First-principles data

compound  symmetry  system  measured  functional  remark  result
W2Ti2Se7Te  P3m1  -  -  DFT-PBE  -  density of states within about 0.4 eV of the Fermi level 0.374 states/eV per atom
K2NaGaAs2  No. 72  (001) in-plane biaxial strain of -2%  -  PET-OMat-S (machine-learned potential)  -  energy relative to the unstrained cell 3.102 meV/atom; mean in-plane stress, positive in tension -0.932 GPa
SnSiGe2O8  No. 15  -  -  rigid-ion Morse (force field)  -  bulk modulus 271 GPa
TaW2Mo  No. 10  -2% uniaxial strain parallel to [010]  -  SevenNet-0 (machine-learned potential)  -  volume 16.6 Å³/atom
IrCuAl6  No. 187  -  -  PET-MAD-S 1.6 (machine-learned potential)  -  shear modulus (Hill average) 16.24 GPa; Young's modulus (Hill average) 46.61 GPa; elastic constant C11 151.4 GPa; elastic constant C12 148.5 GPa; elastic constant C13 63.70 GPa; elastic constant C33 220.6 GPa
Sc3InN4  No. 123  -1% uniaxial strain parallel to [100]  -  DFT-PBEsol  without LO-TO splitting  top optical phonon 608 cm-1
Ti4N4Cl3Br  -  2D sheet  -  DFT-PBE  doubtful  ionization energy 6.46 eV
CaAl2HfO6  Imm2  -  -  SevenNet-0 (machine-learned potential)  -  volume 10.2 Å³/atom
Hg10SSe8Te  No. 8  -  -  DFT-PBEsol  -  density 7.962 g/cm³; mean distance to the nearest neighbour 2.644 Å; lattice constant a 30.93 Å; lattice constant b 4.365 Å; lattice constant c 8.729 Å; β of the conventional cell 98.09 °
La2Ni2In  No. 127  under +3.38% shear between [100] and [001]  -  MACE-MPA-0 (machine-learned potential)  -  energy relative to the unstrained cell 2.810 meV/atom; shear stress 1.169 GPa
VTaO4  I41md  -  -  DFT-PBEsol  -  net moment 0.33 μB/atom
AlSc2N3  No. 71  -  -  PET-OMat-S (machine-learned potential)  without LO-TO splitting  top optical phonon 613 cm-1
RuPt  No. 166  -  -  TPSS  -  density of states within about 0.2 eV of the Fermi level 1.415 states/eV per atom; mean Fermi velocity 4.337 10⁵ m/s
α-CsPbCl3  -  +1.6% biaxial strain in (111), no Poisson relaxation  -  PET-OMat-S (machine-learned potential)  -  energy relative to the unstrained cell 2.737 meV/atom; mean in-plane stress, positive in tension 0.700 GPa
PdSi  No. 62  using the NiSi cell parameters  -  DFT-PBEsol  -  density of states within about 0.4 eV of the Fermi level 0.201 states/eV per atom
TaMnPb2Si2  No. 12  -  -  optB88-vdW  -  net moment 0.54 μB/atom
TaNb4N5  No. 38  (001) in-plane biaxial strain of +2.25%  -  DFT-PBEsol  -  volume 11.0 Å³/atom
SrRuO3  Imma  -  SrRuO3 (Pnma): ordered moment = 1.4 μB (for Ru, neutron powder diffraction)  DFT-PBE  -  density of states within about 0.2 eV of the Fermi level 0.411 states/eV per atom; spin polarisation near the Fermi level -38.12 %; largest spin moment on one atom 1.264 μB
Hf2ZrAl  No. 25  (010) in-plane biaxial strain of -0.8%  -  DFT-PBEsol  -  longest distance from Zr to its first shell of neighbours 3.163 Å; strain normal to the (010) plane 0.706 %
VSSe  -  2D sheet, biaxially strained in plane by -0.5%  -  DFT-HSE06  -  net moment 0.33 μB/atom
B2 TiCo  -  -  -  DFT-PBE  doubtful  density 6.696 g/cm³; mean distance to the nearest neighbour 2.582 Å
GaInAsBi  No. 25  -  -  PET-OMat-S (machine-learned potential)  -  bulk modulus 40 GPa
NbCrCN  No. 156  -  -  DFT-PBE  -  density of states within about 0.2 eV of the Fermi level 0.235 states/eV per atom; mean Fermi velocity 2.598 10⁵ m/s; shear modulus (Hill average) 202.9 GPa; Young's modulus (Hill average) 501.3 GPa; elastic constant C11 533.5 GPa; elastic constant C12 198.7 GPa
SrZnTaO4  No. 107  -  -  revPBE  -  volume 14.7 Å³/atom
PdHgP4  No. 7  -  -  DFT-PBEsol  -  energy of formation -0.11 eV/atom
Ta2MoC3  No. 12  -  -  DFT-r2SCAN  -  lattice constant a 13.67 Å; lattice constant b 3.141 Å; lattice constant c 6.263 Å; density 12.52 g/cm³; mean distance to the nearest neighbour 2.198 Å; β of the conventional cell 103.0 °
RuFeSi4  P4/mmm  -  -  PET-OMat-S (machine-learned potential)  -  elastic constant C11 154.3 GPa; elastic constant C12 164.6 GPa; elastic constant C13 176.3 GPa; elastic constant C33 227.7 GPa; elastic constant C44 86.56 GPa
Bi4Sb  No. 139  -  -  DFT-r2SCAN  -  theoretical band gap 0.00 eV
cubic perovskite RbPbI3  -  -  -  WC  -  hole mass (harmonic mean over directions) 0.132 m_e
L10 CoPt  P4/mmm  -  -  DFT-PBEsol  -  longitudinal speed of sound in a polycrystal 5.075 km/s; transverse speed of sound in a polycrystal 2.776 km/s; elastic Debye temperature 392.7 K
cubic HfO2  Fm-3m  at 3 GPa  -  DFT-PBEsol  -  hole mass (harmonic mean over directions) 0.707 m_e
Tl2Ga2SeTe3  Fmm2  +1.5% uniaxial strain along [100], other dimensions held  -  optB86b-vdW  doubtful: the k-points may have missed a band edge, or a crossing of bands  theoretical band gap 0.29 eV